Compound, Space group, Theory, Remark, Result, expt.
MnNi4Ga3, R-3m, PBEsol+DMFT, -, largest lasting moment of a d shell in the paramagnet 3.537 μB; largest instantaneous moment of a d shell 3.689 μB, -
ScAu4Zn3, "P4/mmm, no. 123", DFT-PBEsol, -, lowest optical phonon at the zone centre (negative if imaginary) 30.09 cm⁻¹, -
beta-TaNO, "P21/c, no. 14", PET-OMAD-S (machine-learned potential), without LO-TO splitting, top optical phonon 809 cm-1, "highest zone-centre phonon 835 cm⁻¹ (powder, Raman at ambient conditions)"
RbKS5, "Cm, no. 8", PET-OMat-S (machine-learned potential), without LO-TO splitting, top optical phonon 488 cm-1, -